With PET-OMat-S (machine-learned potential), we obtain for CrFeNi2P2 [No. 189] (+3% isotropic strain within the (0001) plane) a volume of 11.6 Å^3/atom.

Calculations on Ti2TaNi2Al11 [No. 99] (+2% isotropic strain within the (100) plane) with DFT (PBE) yield a volume of 15.5 Å^3/atom.

Calculations on cubic SrF2 [No. 225] (+0.5% isotropic strain within the (001) plane) with MACE-MPA-0 (machine-learned potential) yield a volume of 17.1 Å^3/atom. In the lab, unstrained SrF2 (Fm-3m) shows a volume of 15.54 Å³/atom (diffraction).

With MACE-MPA-0 (machine-learned potential), we obtain for Ta2O5 [No. 139] a volume of 19.0 Å^3/atom. In experiments on Ta2O5 (Pmmm), the volume is 12.73 Å³/atom (diffraction).

Calculations on pyrochlore Lu2Ti2O7 (-3% isotropic strain within the (001) plane) with DFT (PBE) yield a volume of 11.2 Å^3/atom.

With PET-MAD-S 1.6 (machine-learned potential), we obtain for TiSn3S8 [No. 166] (uniaxial strain ∥ [11-20]: +3%) a volume of 23.2 Å^3/atom.

With DFT (PBEsol), we obtain for Li2TaAsO6 [No. 146] a volume of 9.6 Å^3/atom.

Calculations on AgAuSn [No. 139] (uniaxial strain ∥ [110]: -3%) with MACE-MPA-0 (machine-learned potential) yield a volume of 21.0 Å^3/atom.

With DFT (PBE), we obtain for ordered Sc0.8In0.2N [No. 71] a volume of 11.8 Å^3/atom.

With PET-MAD-S 1.6 (machine-learned potential), we obtain for L11 NiCu [No. 166] a volume of 10.8 Å^3/atom.

With DFT (PBEsol), we obtain for Cu3PSe4 [Pmn21] (+0.5% biaxial strain in the (100) plane) a volume of 20.1 Å^3/atom. Experimentally, unstrained Cu3PSe4 (Pmn21) has a volume of 20.45 Å³/atom (diffraction).

With PW91, we obtain for GeBi2Te4 [I-4m2] a volume of 34.3 Å^3/atom. As measured, GeBi2Te4 (R-3m) has a volume of 29.61 Å³/atom (diffraction).

Calculations on NaMgAs [No. 129] (-0.75% isotropic strain within the (001) plane) with optB86b-vdW yield a volume of 22.6 Å^3/atom. As measured, unstrained NaMgAs (P4/nmm) has a volume of 23.18 Å³/atom (diffraction).

Calculations on CdIn2Te4 [No. 40] with DFT (PBE) yield a volume of 37.4 Å^3/atom. Measurements on CdIn2Te4 (I-4) find a volume of 34.10 Å³/atom (diffraction).

Calculations on ScGaO3 [No. 62] (uniaxial strain ∥ [001]: -1.5%) with PET-MAD-S 1.6 (machine-learned potential) yield a volume of 10.0 Å^3/atom.

With DFT-LDA, we obtain for ordered Ge0.25Si0.75 [No. 156] a volume of 20.3 Å^3/atom.

With DFT (PBEsol), we obtain for Sr2SbCl [No. 123] a volume of 33.5 Å^3/atom.

Calculations on CuAu-ordered GaP0.5As0.5 [No. 115] with PBE+SOC yield a volume of 22.6 Å^3/atom.

With DFT (PBE), we obtain for Sr2LaTaP4 [No. 12] a volume of 24.5 Å^3/atom.

With DFT (PBEsol), we obtain for In2GaAlSb4 [No. 8] a volume of 31.8 Å^3/atom.

Calculations on AgAl [No. 187] (+0.8% isotropic strain within the (0001) plane) with DFT-LDA yield a volume of 15.9 Å^3/atom. Measurements on unstrained AgAl (R-3m) find a volume of 17.18 Å³/atom (diffraction).

With DFT (PBEsol), we obtain for TiTa2NbC4 [No. 65] (+1.6% isotropic strain within the (001) plane) a volume of 11.0 Å^3/atom.

Calculations on Ti5Al2C3 [R-3m] (+1% biaxial strain in the (0001) plane) with MACE-MPA-0 (machine-learned potential) yield a volume of 13.4 Å^3/atom.

With SevenNet-0 (machine-learned potential), we obtain for ordered In0.5Al1.5O3 [No. 8] a volume of 10.9 Å^3/atom.